Computed values

r²SCAN predicts that Y3Al2 (P42/mnm) has a maximum local magnetic moment of 0.12 μ_B, a μ_0M of 0.00 T and an energy by which FM order is favored over the best competing order of -62 meV per magnetic atom.
r²SCAN predicts that cubic Co₂₀Al₃B₆ (No. 225) has a maximum local magnetic moment of 1.51 μ_B, a μ_0M of 0.96 T, an unsigned degree of spin polarisation at E_F of 41 % and an energy by which FM order is favored over the best competing order of 56 meV per magnetic atom. In the lab, it shows an ordered moment of 0.6 μB (for Co, thermomagnetic measurement) and a saturation moment per atom of 0.41 μB (Cr23C6 type).
r²SCAN gives tetragonal Er₅Ni₂In (No. 140) (remark: 4f moments left out; the magnetic order is undecided) a maximum local magnetic moment of 0.03 μ_B, a μ_0M of 0.02 T, an unsigned degree of spin polarisation at E_F of 7 % and an energy by which FM order is favored over the best competing order of 2 meV per magnetic atom.
r²SCAN gives monoclinic CaLaCoNbO₆ (No. 7) a maximum local magnetic moment of 2.56 μ_B, a μ_0M of 0.00 T and an energy by which FM order is favored over the best competing order of -10 meV per magnetic atom.
r²SCAN gives MnVS3 (R-3) a maximum local magnetic moment of 3.87 μ_B, a μ_0M of 0.79 T, an unsigned degree of spin polarisation at E_F of 100 % and an energy by which FM order is favored over the best competing order of 34 meV per magnetic atom.
r²SCAN gives orthorhombic NbMn₂B₄ (No. 71) a maximum local magnetic moment of 2.37 μ_B, a μ_0M of 0.88 T, an unsigned degree of spin polarisation at E_F of 26 % and an energy by which FM order is favored over the best competing order of 62 meV per magnetic atom.
r²SCAN gives MnNiSn (F-43m) a maximum local magnetic moment of 3.83 μ_B, a μ_0M of 0.85 T, an unsigned degree of spin polarisation at E_F of 17 % and an energy by which FM order is favored over the best competing order of 86 meV per magnetic atom.
HSE06 gives TaNbW2S8 (Pmm2) a maximum local magnetic moment of 0.16 μ_B and a μ_0M of 0.00 T.
r2SCAN+U+rVV10 gives trigonal K₃NaFe₂O₈ (No. 164) a maximum local magnetic moment of 1.41 μ_B, a μ_0M of 0.00 T and an energy by which FM order is favored over the best competing order of -2 meV per magnetic atom.
r²SCAN predicts that tetragonal CaMnPF (No. 129) has a maximum local magnetic moment of 3.61 μ_B, a μ_0M of 0.00 T and an energy by which FM order is favored over the best competing order of -544 meV per magnetic atom.
r²SCAN gives monoclinic GdI₄ (No. 12) a maximum local magnetic moment of 7.01 μ_B, a μ_0M of 0.00 T and an energy by which FM order is favored over the best competing order of -1 meV per magnetic atom.
r2SCAN+rVV10 gives orthorhombic YCoGa₂ (No. 65) a maximum local magnetic moment of 1.20 μ_B, a μ_0M of 0.00 T, an unsigned degree of spin polarisation at E_F of 0.00 % and an energy by which FM order is favored over the best competing order of -65 meV per magnetic atom.
r²SCAN gives monoclinic ZrCo₃Si₂ (No. 12) a maximum local magnetic moment of 0.99 μ_B, a μ_0M of 0.00 T, an unsigned degree of spin polarisation at E_F of 0.00 % and an energy by which FM order is favored over the best competing order of -15 meV per magnetic atom.
r2SCAN+U predicts that monoclinic Fe₄OF₆ (No. 15) has a maximum local magnetic moment of 3.49 μ_B, a μ_0M of 0.00 T and an energy by which FM order is favored over the best competing order of -29 meV per magnetic atom.
r²SCAN predicts that Fe2Pt (I4/mmm) has a maximum local magnetic moment of 3.06 μ_B, a μ_0M of 1.89 T, an unsigned degree of spin polarisation at E_F of 73 % and an energy by which FM order is favored over the best competing order of 14 meV per magnetic atom.
r²SCAN predicts that tetragonal Mn₅SiB₂ (No. 140) has a maximum local magnetic moment of 2.39 μ_B, a μ_0M of 1.39 T, an unsigned degree of spin polarisation at E_F of 45 % and an energy by which FM order is favored over the best competing order of 56 meV per magnetic atom. As measured, it has a saturation moment per atom of 0.7662 μB (polycrystal, 5 K, SQUID magnetometry).
r²SCAN predicts that Ti6C2N (C2/m) has a maximum local magnetic moment of 0.04 μ_B, a μ_0M of 0.04 T and an unsigned degree of spin polarisation at E_F of 5 %.
r2SCAN+U gives orthorhombic MgFeTi₄O₁₀ (No. 38) a maximum local magnetic moment of 3.40 μ_B, a μ_0M of 0.00 T and an energy by which FM order is favored over the best competing order of -12 meV per magnetic atom.
r²SCAN predicts that TaMn2Pd9 (P4/mmm) (remark: the magnetic order is undecided) has a maximum local magnetic moment of 4.21 μ_B, a μ_0M of 0.00 T, an unsigned degree of spin polarisation at E_F of 0.00 % and an energy by which FM order is favored over the best competing order of -3 meV per magnetic atom.
r²SCAN predicts that Co2CuGe2 (Pmma) has a maximum local magnetic moment of 0.76 μ_B, a μ_0M of 0.16 T, an unsigned degree of spin polarisation at E_F of 0.00 % and an energy by which FM order is favored over the best competing order of 8 meV per magnetic atom.
r²SCAN predicts that rhombohedral K₂VTe₃O₁₂ (No. 166) (remark: the magnetic order is undecided) has a maximum local magnetic moment of 0.74 μ_B and a μ_0M of 0.05 T.
r2SCAN+U predicts that monoclinic MgCoGe₂O₆ (No. 15) has a maximum local magnetic moment of 2.61 μ_B, a μ_0M of 0.00 T and an energy by which FM order is favored over the best competing order of -2 meV per magnetic atom.
r²SCAN gives monoclinic CdRuO₄ (No. 13) a maximum local magnetic moment of 0.79 μ_B, a μ_0M of 0.00 T and an energy by which FM order is favored over the best competing order of -47 meV per magnetic atom.
r²SCAN gives hexagonal VS (vanadium monosulfide) (No. 194) a maximum local magnetic moment of 2.22 μ_B, a μ_0M of 0.00 T and an energy by which FM order is favored over the best competing order of -353 meV per magnetic atom.
r2SCAN+U gives monoclinic Ni₂V₄O₉ (No. 9) a maximum local magnetic moment of 1.64 μ_B and an energy by which FM order is favored over the best competing order of -34 meV per magnetic atom.
r2SCAN+U gives monoclinic GaV₂O₆ (No. 8) a maximum local magnetic moment of 0.73 μ_B, a μ_0M of 0.00 T and an energy by which FM order is favored over the best competing order of -16 meV per magnetic atom.
r2SCAN+U predicts that olivine lithium iron arsenate (No. 62) has a maximum local magnetic moment of 3.45 μ_B, a μ_0M of 0.00 T and an energy by which FM order is favored over the best competing order of -14 meV per magnetic atom.
r²SCAN gives BiZrRuO6 (P312) a maximum local magnetic moment of 1.55 μ_B, a μ_0M of 0.00 T and an energy by which FM order is favored over the best competing order of -37 meV per magnetic atom.
r²SCAN gives Fe3Ni12Zn (Im-3m) a maximum local magnetic moment of 3.16 μ_B, a μ_0M of 1.15 T, an unsigned degree of spin polarisation at E_F of 36 % and an energy by which FM order is favored over the best competing order of 71 meV per magnetic atom.
HSE06 predicts that rhombohedral Mg₃NiO₄ (No. 166) (remark: the magnetic order is undecided) has a maximum local magnetic moment of 1.71 μ_B, a μ_0M of 0.32 T and an energy by which FM order is favored over the best competing order of 0.0 meV per magnetic atom.
r²SCAN predicts that hexagonal MnFeAl (No. 194) has a maximum local magnetic moment of 3.48 μ_B, a μ_0M of 1.73 T, an unsigned degree of spin polarisation at E_F of 41 % and an energy by which FM order is favored over the best competing order of 27 meV per magnetic atom.
OFR2 gives cubic Ti₃CBi (No. 221) a maximum local magnetic moment of 0.46 μ_B, a μ_0M of 0.00 T and an unsigned degree of spin polarisation at E_F of 0.00 %.